According to DFT-PBEsol, MgSn3O4 (P21/m) has a cell volume per atom of 15.3 Å³ per atom.
At the DFT-PBEsol level, Eu3Zn6As4P2 (C2/m) shows a cell volume per atom of 20.1 Å³ per atom.
According to PET-OMAD-S (machine-learned potential), MgZnO2 (C2/m) has a cell volume per atom of 9.5 Å³ per atom.
At the DFT (r2SCAN) level, LaYN2 (P4/mmm) shows a cell volume per atom of 16.7 Å³ per atom.
According to DFT-PBEsol, Cu3AlIn2O6 (C2/m) has a cell volume per atom of 12.3 Å³ per atom.
According to SevenNet-0+D3(BJ) (machine-learned potential), KRb3Ni2O4 (Amm2) has a cell volume per atom of 21.8 Å³ per atom.
According to DFT (r2SCAN), yttrium nickel borocarbide (Fmmm) has a cell volume per atom of 10.7 Å³ per atom.
At the PET-OMAD-S (machine-learned potential) level, Zr2Ti3Nb (P-6m2) shows a cell volume per atom of 18.4 Å³ per atom.
According to DFT (LDA), In3GaSe3S3 (P1) has a cell volume per atom of 22.2 Å³ per atom.
According to DFT-PBE, In4Ga2P3As3 (Cm) has a cell volume per atom of 26.1 Å³ per atom.
According to SevenNet-0 (machine-learned potential), In2AlGaMg2O8 (Pm) has a cell volume per atom of 11.8 Å³ per atom.
At the rev-vdW-DF2 level, GeBiSbSe4 (R3m) shows a cell volume per atom of 26.6 Å³ per atom.
At the DFT (r2SCAN) level, niobia (Cm) shows a cell volume per atom of 12.8 Å³ per atom. Experimentally, Nb2O5 (C2/c) has a volume of 11.91 Å³/atom (diffraction).
According to PBE+D3(BJ), WTiMo2Te8 (Pm) has a cell volume per atom of 24.2 Å³ per atom.
At the DFT (r2SCAN) level, Pb3Sn2Se3S2 (Cm) shows a cell volume per atom of 27.9 Å³ per atom.
At the DFT-PBEsol level, B2 TaMo shows a cell volume per atom of 16.3 Å³ per atom.
At the DFT-PBEsol level, magnesium arsenide (Pn-3m) shows a cell volume per atom of 23.4 Å³ per atom. In the lab, it shows a volume of 22.70 Å³/atom (diffraction).
According to PET-MAD-S 1.6+D3(BJ) (machine-learned potential), NaLiH2 (P4/mmm) has a cell volume per atom of 10.6 Å³ per atom.
At the GFN1-xTB (tight binding) level, HfZrTi6N8 (Amm2) shows a cell volume per atom of 9.4 Å³ per atom.
At the PET-OMat-S (machine-learned potential) level, Be2Ge2AsP3 (Pm) shows a cell volume per atom of 18.4 Å³ per atom.
According to GFN1-xTB (tight binding), ZrGeSi4N8 (Pm) has a cell volume per atom of 12.0 Å³ per atom.
According to DFT-PBEsol, silicon has a cell volume per atom of 20.1 Å³ per atom. As measured, it has a volume of 20.02 Å³/atom (diffraction).
At the PBE+D3(BJ) level, Janus PtSSe shows a cell volume per atom of 18.4 Å³ per atom.
According to PET-OMat-S (machine-learned potential), Ga4PAs2Sb (Cm) has a cell volume per atom of 24.5 Å³ per atom.